Q: What does r²SCAN give for Li2SrI4 (space group C2/m) (remark: without LO-TO splitting)?
A: The highest-frequency Γ mode without LO–TO splitting is 306 1/cm.

Q: What does GGA-PBEsol give for YLiS2 (space group #164)?
A: The formation enthalpy is -1.87 eV/atom.

Task: estimate the GGA-PBEsol result for ZrBaAsPO8 (space group #8).
Answer: one-third of the trace of the high-frequency dielectric tensor 3.234 and long-wavelength index of refraction (isotropic average) 1.798

Task: estimate the r²SCAN result for BeCdGe2As4 (space group I-4) (remark: without LO-TO splitting).
Answer: highest-frequency Γ mode without LO–TO splitting 470 1/cm

Task: estimate the GGA-PBEsol result for Ru2W2CN (space group #6).
Answer: B0 317 GPa

Task: estimate the rev-vdW-DF2 result for Sn2CaN2 (space group #166).
Answer: directional harmonic mean hole mass ⟨1/mh*⟩⁻¹ 0.377 m0, polycrystalline shear modulus in the Voigt-Reuss-Hill approximation 26.15 GPa, Young's modulus (Voigt–Reuss–Hill average) 65.37 GPa, elastic stiffness coefficient c11 158.6 GPa and elastic stiffness coefficient c12 42.00 GPa

Task: estimate the HSE06+D3(BJ) result for GaSe (gallium selenide) (space group #12).
Answer: atomic volume 23.7 Å^3/atom
Experiment gives GaSe (P63/mmc) a volume of 24.24 Å³/atom (diffraction).

Q: What does DFT-LDA give for BSiGeP (space group #9)?
A: The highest phonon frequency at q = 0 for the cell used in the calculation is 765.2 1/cm and the mixing energy relative to BSi2P and BGe2P in the I-42d structure is 0.900 meV atom⁻¹.

Task: estimate the HSEsol result for Al2CaB2O7 (space group #155) (at 2 GPa).
Answer: computed Eg 6.49 eV

Task: estimate the HSE result for ordered ZrTiGe0.5Si0.5 (space group #99) (+2% biaxial strain in (001), no Poisson relaxation).
Answer: lowest Γ-point phonon frequency excluding acoustic modes (imaginary reported as negative) 126.8 1/cm

Q: What does DFT-LDA give for ordered Ba0.5Sr0.5AuP (space group #44)?
A: The formation enthalpy is -0.99 eV/atom.

Task: estimate the GGA-PBEsol result for Cu2Ag (space group #140).
Answer: ρ_calc 8.891 g/cm^3, average distance from each atom to its closest neighbor 2.444 angstrom, cell parameter a 5.641 angstrom, length of lattice vector c 5.516 angstrom and ⟨d⟩ from the Cu site to its 15 NNs 2.938 angstrom

Task: estimate the GGA-PBEsol result for BeCaSi2As4 (space group #82).
Answer: computed direct gap Eg,dir 0.765 eV

Q: What does HLE17 give for GaAgP2Se4S2 (space group #5) (remark: doubtful)?
A: The directional harmonic mean hole mass ⟨1/mh*⟩⁻¹ is 1.403 m0.

Q: What does TM give for CoTi4P (space group #97) (remark: doubtful: it includes the strain energy of another functional's geometry)?
A: The formation enthalpy is -0.68 eV/atom.

Q: What does MACE-MPA-0 (machine-learned potential) give for ordered Mg0.5Zn0.5Sc (space group #99) (remark: without LO-TO splitting)?
A: The highest-frequency Γ mode without LO–TO splitting is 208 1/cm.

Task: estimate the DFT-LDA result for Ga2Al3P3Se3 (space group #25).
Answer: formation enthalpy -0.61 eV/atom

Q: What does r²SCAN give for YMoO3 (space group Pnma) (+1.2% uniaxial strain along [001]) (remark: not the ground state)?
A: The magnetization M is 0.60 μ_B/atom.

Q: What does HISS+SOC give for Ta2O5 (tantalum pentoxide) (space group #65) (sheared by +3.6% between the [100] and [010] axes)?
A: The computed Eg is 4.42 eV.
Measurements on unstrained Ta2O5 (phase not stated) find a band gap of 4.1 eV (approximate value).

Q: What does rVV10 give for NbS2Cl2 (space group #12) (using the NbSe2Cl2 cell parameters)?
A: The lowest Γ-point phonon frequency excluding acoustic modes (imaginary reported as negative) is 76.89 1/cm.

Q: What does r²SCAN give for Al2SrS2Se2 (space group #66)?
A: The formation enthalpy is -1.59 eV/atom.

Q: What does DFT-LDA give for Al3Co4Ge (space group #47)?
A: The density of states within about 0.4 eV of the Fermi energy is 0.682 states/eV per atom and the largest single-site spin moment (m_max) is 0.000 Bohr magnetons.

Task: estimate the PET-OMat-S (machine-learned potential) result for Al3ZnFeMn (space group #139) (using the MnFeAgAl3 cell parameters).
Answer: lowest Γ-point phonon frequency excluding acoustic modes (imaginary reported as negative) 69.21 1/cm

Q: What does optB86b-vdW give for ordered AlW0.5Mo0.5 (space group #225)?
A: The density of states within about 0.2 eV of the Fermi energy is 1.224 states/eV per atom and the average vF is 4.398 10⁵ m/s.